We ran PBE+D3(BJ) on GaB3N3P (space group Cm) and found that its atomic volume is 11.4 Å3/atom.
When GaAlN2 (space group P3m1) is calculated with PET-MAD-S 1.6 (machine-learned potential), the atomic volume is 10.9 Å3/atom.
When titanium dioxide-II (-1.5% uniaxial strain along [001]) is calculated with DFT (LDA), the atomic volume is 9.9 Å3/atom. As measured, unstrained TiO2 (P42/mnm) has a volume of 10.39 Å³/atom (300 K, diffraction).
When Bi2ZnSr2 (space group Ibam) is calculated with DFT-PBE, the atomic volume is 34.3 Å3/atom.
When ordered Cd0.5Hg0.5S (space group R3m) is calculated with PBE+D3(BJ), the atomic volume is 25.5 Å3/atom.
When Hf2CSi (space group R-3m) (at 2 GPa) is calculated with PBE+rVV10L, the atomic volume is 15.3 Å3/atom.
We ran PET-OMAD-S (machine-learned potential) on hafnium monosilicide (HfSi) (space group Cmmm) and found that its atomic volume is 17.2 Å3/atom. As measured, HfSi (Pnma) has a volume of 16.97 Å³/atom (diffraction).
We ran DFT-r2SCAN on ordered GaP0.5Sb0.5 (space group P-4m2) (P-4m2 order with 33% unlike pairs) and found that its atomic volume is 24.3 Å3/atom.
We ran DFT-r2SCAN on PbMgLi2 (space group P63/mmc) and found that its atomic volume is 22.4 Å3/atom. Measurements on PbMgLi2 (Fm-3m) find a volume of 19.49 Å³/atom (diffraction).
We ran MACE-MPA-0 (machine-learned potential) on CaK2C2O6 (space group R-3m) (-3% biaxial strain in the (10-10) plane) and found that its atomic volume is 14.0 Å3/atom. Experiment gives unstrained CaK2C2O6 (R-3m) a volume of 13.80 Å³/atom (diffraction).
We ran DFT-r2SCAN on InScY2N4 (space group Cm) (-2% biaxial strain in the (001) plane) and found that its atomic volume is 13.1 Å3/atom.
We ran DFT-r2SCAN on β′-ZnCu and found that its atomic volume is 12.5 Å3/atom. Measurements on it find a volume of 12.77 Å³/atom (diffraction).
When TeO2Se (space group P4/mmm) is calculated with PET-OMat-S (machine-learned potential), the atomic volume is 21.8 Å3/atom.
We ran DFT-PBEsol on 4H-silicon carbide (at 6 GPa) and found that its atomic volume is 10.1 Å3/atom. In experiments on SiC (R3m) at ambient pressure, the volume is 10.33 Å³/atom (diffraction).
We ran PET-OMat-S (machine-learned potential) on SnCuAg2 (space group P3m1) and found that its atomic volume is 18.6 Å3/atom.
We ran revPBE on cesium silver indium chloride double perovskite (space group Fm-3m) (at 1.5 GPa) and found that its atomic volume is 30.2 Å3/atom. As measured, Cs2AgInCl6 (Fm-3m) at ambient pressure has a volume of 28.68 Å³/atom (213 K, diffraction).
We ran DFT-PBEsol on TiTaW2 (space group P-3m1) (+1% uniaxial strain along [11-20]) and found that its atomic volume is 16.2 Å3/atom.
When Au2InAlSb4 (space group P222) is calculated with PET-OMat-S (machine-learned potential), the atomic volume is 24.7 Å3/atom.
We ran PET-MAD-S 1.6 (machine-learned potential) on Sn2Pb3S2Se3 (space group R-3m) and found that its atomic volume is 27.6 Å3/atom.
When ordered Sc0.5In0.5N (space group P4/mmm) (+1% uniaxial strain along [001]) is calculated with DFT (LDA), the atomic volume is 11.6 Å3/atom.
We ran DFT-PBE on layered perovskite Ta2SrLi2O7 (space group I4/mmm) (+3% uniaxial strain along [001]) and found that its atomic volume is 12.5 Å3/atom. Experimentally, unstrained Ta2SrLi2O7 (I4/mmm) has a volume of 11.83 Å³/atom (diffraction).
We ran EAM (force field) on Al3Ni2Co (space group P21/m) and found that its atomic volume is 11.4 Å3/atom.
When R8 germanium (space group R-3) (+0.8% biaxial strain in the (0001) plane) is calculated with GFN1-xTB (tight binding), the atomic volume is 22.6 Å3/atom. In experiments on unstrained Ge (Fd-3m), the volume is 22.64 Å³/atom (298 K, diffraction).
We ran DFT-PBEsol on LiV2O4 (space group Fd-3m) (-0.75% biaxial strain in the (001) plane) and found that its atomic volume is 9.6 Å3/atom. In experiments on unstrained LiV2O4 (Fd-3m), the volume is 10.00 Å³/atom (295 K, diffraction).
We ran MACE-MPA-0 (machine-learned potential) on SnCa2Sb (space group Amm2) (+1.6% biaxial strain in the (010) plane) and found that its atomic volume is 30.7 Å3/atom.
When SbInNi2O6 (space group R3) (+1% biaxial strain in the (0001) plane) is calculated with SevenNet-l3i5 (machine-learned potential), the atomic volume is 11.6 Å3/atom.
We ran DFT-PBEsol on VNb2TaO10 (space group Pm) and found that its atomic volume is 13.4 Å3/atom.
We ran DFT-r2SCAN on defect chalcopyrite CdGa2Se4 (space group I-4) and found that its atomic volume is 26.1 Å3/atom. Experiment gives CdGa2Se4 (I-4) a volume of 25.28 Å³/atom (diffraction).
We ran PW91 on hexagonal molybdenum phosphide and found that its atomic volume is 14.6 Å3/atom. Measurements on it find a volume of 14.35 Å³/atom (diffraction).
When WMo (space group Cmmm) (-1% biaxial strain in the (001) plane) is calculated with DFT-PBE, the atomic volume is 15.8 Å3/atom.
We ran PBE+U on BiCrVO6 (space group P42nm) and found that its atomic volume is 11.7 Å3/atom.
We ran DFT-PBE on ordered Si0.5Sn0.5 (space group Pmma) (-3% uniaxial strain along [010]) and found that its atomic volume is 27.2 Å3/atom.